Calculated properties

Cu2InO4Sc (P2/m) | SevenNet-0 (machine-learned potential) | volume per atom 14 Å^3/atom
Ag2CO3 (C2/m), at 2.5 GPa | DFT-PBE | volume per atom 13 Å^3/atom [observed: Ag2CO3 (P21/m) at ambient pressure: volume = 12.57 Å³/atom (diffraction)]
WMo2 (P-3m1), +0.5% biaxial strain in the (0001) plane | EAM (force field) | volume per atom 16 Å^3/atom
monoclinic HfO2 (P21/c), -0.75% biaxial strain in the (001) plane | DFT-PBEsol | longest center-to-vertex distance in the Hf coordination polyhedron 2.224 Å | lattice strain Δd/d0 of the (001) planes 0.717 %